B2 VRu [Pm-3m] was studied in r2SCAN (remark: without LO-TO splitting), where its top zone-centre optical mode equals 151 cm⁻¹.
Within r2SCAN, SnNbF6 [C2/m] (remark: has imaginary modes; without LO-TO splitting) is found to have a top zone-centre optical mode of 598 cm⁻¹.
ScRh3C [Pm-3m] was studied in r2SCAN (remark: without LO-TO splitting), where its top zone-centre optical mode equals 392 cm⁻¹.
Within r2SCAN, orthorhombic magnesium hafnate (MgHfO$_3$) [#63] (remark: has imaginary modes; without LO-TO splitting) is found to have a top zone-centre optical mode of 815 cm⁻¹.
trigonal As$_2$Mg$_2$Sr [#164] was studied in r2SCAN+rVV10 (remark: without LO-TO splitting), where its top zone-centre optical mode equals 276 cm⁻¹.
When CaSO4 (Cmcm) is measured, the highest zone-centre phonon is 1160 cm⁻¹ (Raman). monazite-type anhydrous calcium sulfate [#14] was studied in r2SCAN (remark: without LO-TO splitting), where its top zone-centre optical mode equals 1181 cm⁻¹.
Within r2SCAN, hexagonal GaN$_3$Zr$_4$ [#194] (remark: without LO-TO splitting) is found to have a top zone-centre optical mode of 530 cm⁻¹.
Within r2SCAN+U, double perovskite Dy$_2$MnNiO$_6$ (remark: without LO-TO splitting) is found to have a top zone-centre optical mode of 650 cm⁻¹.
Within r2SCAN+rVV10, trigonal CaMnTe$_2$ [#164] (remark: without LO-TO splitting) is found to have a top zone-centre optical mode of 232 cm⁻¹.
Be$_3$BrLi$_4$O$_{12}$P$_3$ sodalite was studied in r2SCAN (remark: without LO-TO splitting), where its top zone-centre optical mode equals 1160 cm⁻¹.
Within r2SCAN, orthorhombic Cu$_3$NbS$_2$Te$_2$ [#35] (remark: without LO-TO splitting) is found to have a top zone-centre optical mode of 418 cm⁻¹.
Within r2SCAN, orthorhombic AgO$_4$PdRh [#74] (remark: without LO-TO splitting) is found to have a top zone-centre optical mode of 607 cm⁻¹.